First-principles data

Formula  Space group  experimental value  Method  Remark  Result
Mn3Ni5  Cmmm  -  r²SCAN  -  maximum ρλ over the transport axes 17.7 ×10⁻¹⁶ Ω m²; spin polarization of the current 28 %
MoFeP2  P63/mmc  -  r²SCAN  -  principal EFG component V_zz at the Mo site -2.23 ×10²¹ V/m²; (V_xx − V_yy)/V_zz at the Mo site 0.00; size of the Mo NMR quadrupolar coupling C_Q 1.18 MHz; Mo NQR frequency ν_NQR (highest line) 0.355 MHz; principal EFG component V_zz at the Fe site -2.27 ×10²¹ V/m²; (V_xx − V_yy)/V_zz at the Fe site 0.00
C5H10ClNO  P212121  -  r²SCAN+rVV10 shifted to the HSE06 gap  -  long-wavelength refractive index 1.61; optical dielectric constant 2.60; RI at 589 nm 1.63; Δn(λ → ∞) 0.144; birefringence Δn at 589 nm 0.156; Abbe number 51
Re3Gd2B6  C2/c  -  r²SCAN  -  maximum ρλ over the transport axes 36.2 ×10⁻¹⁶ Ω m²; spin polarization of the current 15 %
Si  P21/m  Si (Fd-3m): volume 20.02 Å³/atom (diffraction)  r²SCAN  -  volume 20.8 Å3/atom
AlCo4Y  F-43m  -  r²SCAN  -  ΔH_f -0.14 eV per atom
InAc2NaS5  Cmc21  -  r²SCAN  -  computed minimum direct band gap with spin-orbit coupling 1.76 eV
GaAu2Sc  P63/mmc  -  r²SCAN  -  computed band gap with SOC 0.00 eV
IrRuSnO6  P42nm  -  r²SCAN  -  total magnetic moment per atom 0.11 μ_B/atom
Mg4In2Bi  I-42d  -  r²SCAN  -  In-5s N(E_F) per eV per In atom 0.061; In-5p N(E_F) per eV per In atom 0.87; Bi-6s N(E_F) per eV per Bi atom 0.019; Bi-6p N(E_F) per eV per Bi atom 0.58
Cs2MnCl5  I4mm  -  r²SCAN+U+rVV10 shifted to the HSE06 gap  -  long-wavelength refractive index 1.76; optical dielectric constant 3.11; RI at 589 nm 1.95; Δn(λ → ∞) 0.145; birefringence Δn at 589 nm 0.238; direct absorption onset at α = 1 μm⁻¹ 2.30 eV
Al10Fe2Y  Cmcm  -  r²SCAN  metallic, and in good metals electrons carry most of the heat  K/μ 1.35; longitudinal wave speed c_L 7.21 km s⁻¹; shear sound velocity 4.40 km s⁻¹; average sound speed v_avg 4.85 km s⁻¹; Debye temperature (Θ_D) 582 K; lower limit of lattice thermal conductivity 1.4 W/(m·K)